RbVI3 (P63cm): theory against experiment

Volume: calculated: r2SCAN+U+rVV10 37.53 Å³/atom | experiment: 37.76 Å³/atom (diffraction)